{"compound": "LuAgTe2", "space_group": "P3m1", "method": "HSE06", "calculated smallest direct band-gap energy Eg,dir [eV]": 2.50}
{"compound": "CaAg2", "space_group": "Imma", "method": "r²SCAN", "volume [Å³ per atom]": 23.0, "measured": "volume 23.05 Å³/atom (diffraction)"}
{"compound": "Fe2Al2Si", "space_group": "I4/mmm", "method": "PBEsol", "formation energy per atom [eV per atom]": -0.44}
{"compound": "Cs3Ag3Sb2", "space_group": "R-3m", "system": "temperature: 600, doping: 20", "method": "r²SCAN", "inertial (conductivity) effective mass at 600 K with 10²⁰ electrons/cm³ [m0]": 0.53, "Nv*K* for electrons (n = 10²⁰ cm⁻³, T = 600 K)": 2.6, "maximum n-type power factor along the best axis at 600 K (τ = 10 fs) [μW/(cm K²)]": 42.6, "inertial (conductivity) effective mass at 600 K with 10²⁰ holes/cm³ [m0]": 1.46, "complexity factor Nv*K* at a hole doping level of 10²⁰ cm⁻³ and T = 600 K": 2.1, "maximum p-type power factor along the best axis at 600 K (τ = 10 fs) [μW/(cm K²)]": 24.2}
{"compound": "SrLu2GeO6", "space_group": "P21", "method": "r²SCAN", "D_calc [g/cm3]": 8.27, "energy relative to the most stable decomposition products [meV per atom]": 113, "E_coh per atom [eV per atom]": 6.25}
{"compound": "NiIn2Se4", "space_group": "P-3m1", "method": "r²SCAN+rVV10", "D_calc [g/cm3]": 5.63}
{"compound": "Hf2TaOs5Ga2", "space_group": "R-3m", "method": "r²SCAN", "shear modulus μ [GPa]": 114, "Young's modulus [GPa]": 299}
{"compound": "Ca2Fe2O5", "space_group": "Cmce", "method": "r²SCAN+U", "volume [Å³ per atom]": 12.0, "measured": "Ca2Fe2O5 (Pnma): volume 12.46 Å³/atom (diffraction)"}